Simulation summary

[GGA-PBEsol] Ba2MgSn6 (P-3m1): volume per atom = 29.2 Å³/atom
[r²SCAN] Cs3KNa2P3H3 (R3): volume per atom = 29.0 Å³/atom
[r2SCAN+D3(BJ)] Na2UI6 (R-3) (remark: doubtful: the run may have ended in a false, metastable or unconverged electronic or spin state): volume per atom = 40.0 Å³/atom
[GGA-PBEsol] Mn2NiAl3 (P4/mmm): volume per atom = 12.3 Å³/atom
[GGA-PBEsol] TaPt2 (I4/mmm): volume per atom = 15.9 Å³/atom [lab value: TaPt2 (Cmcm): volume 15.90 Å³/atom (diffraction)]
[r²SCAN] Mg2HfGa5 (I4/mmm): volume per atom = 17.3 Å³/atom
[PET-OMat-S (machine-learned potential)] Cr2Mn3Al (P4/mmm): volume per atom = 11.5 Å³/atom
[SG4] Zn2AlIn3Si2N8 (C2): volume per atom = 12.0 Å³/atom
[GGA-PBEsol] Y3Ga (Cmmm): volume per atom = 26.7 Å³/atom
[EAM (force field)] Zr5Ti3Co2Ag6 (I4mm): volume per atom = 18.3 Å³/atom
[MACE-MPA-0 (machine-learned potential)] C54 TiGe2 (Fddd): volume per atom = 16.0 Å³/atom [lab value: volume 15.97 Å³/atom (diffraction)]
[GGA-PBEsol] NaInP (P-1): volume per atom = 24.8 Å³/atom